Simulation summary

ScHgInC₂ (space group P4̄m2, tetragonal); r²SCAN (remark: doubtful: it includes the strain energy of another functional's geometry); heat of formation 0.80 eV atom⁻¹
Sb₂SeTe₂, two-dimensional crystal, 180°-twisted bilayer, Se-on-Te stacking; PBE+D3(BJ) (remark: doubtful); electron affinity χ 4.05 eV
Co₂Ni₂Si₃Ge (space group Pm, monoclinic), periodic 1/1 multilayer; GFN1-xTB (tight binding); volume per atom 12.9 Å3/atom
MnP-type PdGe; MACE-MPA-0 (machine-learned potential); volume per atom 16.5 Å3/atom; vs experimental value: volume 15.75 Å³/atom (diffraction)
MoWS₂Se₂ (space group P6̄m2, hexagonal), periodic 1/1 multilayer; DFT-LDA; CBM effective mass 0.62 m₀
VTaO4 (space group I-4m2); GGA-PBEsol; D_calc 6.783 g/cc; mean nearest-neighbour distance 1.975 Å; a 3.872 Å; lattice parameter c 9.661 Å; average nearest-neighbor distance around Ta (CN = 6) 1.978 Å
TaS₂, two-dimensional crystal, 180°-twisted bilayer, S-on-Ta stacking; PBE+rVV10L; work function Φ 5.96 eV
InGaS2, sheet; PBE+rVV10L (remark: doubtful: it includes the strain energy of another functional's geometry); heat of formation -0.55 eV atom⁻¹
HfZrTi2Nb2N6 (space group P3m1), 1 + 1 superlattice; AM05; DOS near EF (about ±0.4 eV) 0.390 states/eV per atom
Na₂Zn₃Te₄ (space group P4̄3m, cubic); HSE06@PBE; computed energy band gap 1.91 eV
Li4BaNaSi2 (space group Pmm2), 1 + 1 superlattice; PET-MAD-S 1.6 (machine-learned potential); volume per atom 22.4 Å3/atom
Al₃Ga₃As₂Sb₄ (space group Pc, monoclinic), periodic 2/2 multilayer; GGA-PBE; average nearest-neighbor distance around Ga (CN = 4) 2.632 Å; average nearest-neighbor distance around Al (CN = 4) 2.632 Å
TiSnS₂TeSe (space group P3m1, trigonal), periodic 2/2 multilayer; PBE+D3(BJ); DOS near EF (about ±0.4 eV) 0.339 states/eV per atom
In₂AlGaAsSb₃ (space group Pmm2, orthorhombic), periodic 1/1 multilayer; MACE-MPA-0+D3(BJ) (machine-learned potential); isotropic aggregate VS 2.004 km/s; θD from elastic constants 215.2 K
MoS₂, two-dimensional crystal, bilayer, 180° twist, S above a hollow site; DFT-LDA; interlayer binding energy Eb of the two sheets 0.332 J/m2
Cs2MgCdBr6 (space group P-3m1), 1 + 1 superlattice; HSE06@PBE; computed energy band gap 4.50 eV
CrFeCN (space group P6̄m2, hexagonal), periodic 3/3 multilayer; BLYP (remark: doubtful: it includes the strain energy of another functional's geometry); heat of formation -0.09 eV atom⁻¹
Fe₄Co₂AgAu (space group Pmmm, orthorhombic), periodic 2/2 multilayer; GGA-PBE; average nearest-neighbor distance around Au (CN = 12) 2.742 Å
RbAu₃PBr (space group P3m1, trigonal); SevenNet-l3i5 (machine-learned potential); bulk modulus B 13 GPa
Mg4SSeTe2 (space group P4mm); DFT-LDA; volume per atom 22.3 Å3/atom
AlGaPAs (space group P4̄m2, tetragonal), periodic 4/4 multilayer; GGA-PBEsol; volume per atom 21.5 Å3/atom
1T-HfSe2 (space group P-3m1); PBE+D3(BJ); bulk modulus B 38 GPa
ScSbSe2Te, sheet; HSE (remark: doubtful); electron affinity χ 3.90 eV
ZrSnS₃Te (space group P1, triclinic), periodic 3/3 multilayer; GGA-PBEsol; CBM effective mass 1.30 m₀
InAlAsBi (space group Pmm2, orthorhombic); PET-OMAD-S (machine-learned potential); shear modulus (VRH average) 19.38 GPa; modulus of elasticity (Hill average) 51.13 GPa; highest phonon frequency at q = 0 for the cell used in the calculation 305.2 cm-1
WSTe, two-dimensional crystal; PBE+D3(BJ); heat of formation -0.33 eV atom⁻¹
VS₂, two-dimensional crystal, bilayer, 180° twist, S above a hollow site; DFT-LDA (remark: doubtful); interlayer binding energy Eb of the two sheets 0.382 J/m2
CoPt (space group P4/mmm), 3 + 3 superlattice; PET-OMat-S (machine-learned potential); heat of formation -0.02 eV atom⁻¹
HgAlGaS₄ (space group I4̄, tetragonal), periodic 1/1 multilayer; r²SCAN+D3(BJ); orientationally averaged effective hole mass (harmonic average) 0.463 m₀
AlGaAsSb (space group Pm, monoclinic), periodic 2/2 multilayer; PET-OMAD-S (machine-learned potential); heat of formation -0.21 eV atom⁻¹
InGaAl₂O₆ (space group Cm, monoclinic), periodic 1/1 multilayer; optB86b-vdW; orientationally averaged effective hole mass (harmonic average) 3.284 m₀
CoPdNi₂Ge₂Si₂ (space group Pm, monoclinic), periodic 1/1 multilayer; PET-OMat-S (machine-learned potential); volume per atom 13.5 Å3/atom